Simulation summary

When CdTe (space group P63/mmc) is calculated with DFT-PBE, the volume is 29.1 Å³ per atom. When CdTe (F-43m) is measured, the volume is 34.01 Å³/atom (diffraction). When wurtzite InN (space group P63mc) is calculated with SevenNet-l3i5 (machine-learned potential), the volume is 16.1 Å³ per atom. Experimentally, it has a volume of 15.39 Å³/atom (diffraction). When CoF4Rb (space group Amm2) is calculated with PBE+U, the volume is 16.5 Å³ per atom. We ran MEAM (force field) on Fe3CoMn3 (space group Cm) (+1% biaxial strain in the (100) plane) and found that its volume is 11.9 Å³ per atom. When HfO8Ti2Zr (space group P2) (+1.5% uniaxial strain along [010]) is calculated with DFT-r2SCAN, the volume is 11.4 Å³ per atom. We ran DFT-PBEsol on Au2Li (space group P-3m1) (+1.2% biaxial strain in the (0001) plane) and found that its volume is 16.0 Å³ per atom. When O4SiZr (space group P63mc) (+3% biaxial strain in the (0001) plane) is calculated with DFT-PBE, the volume is 24.3 Å³ per atom. Measurements on unstrained O4SiZr (I41/amd) find a volume of 10.95 Å³/atom (diffraction). When ordered SnS1.5Se0.5 (space group P3m1) (-0.5% biaxial strain in the (0001) plane) is calculated with PBEsol+D3(BJ), the volume is 21.7 Å³ per atom.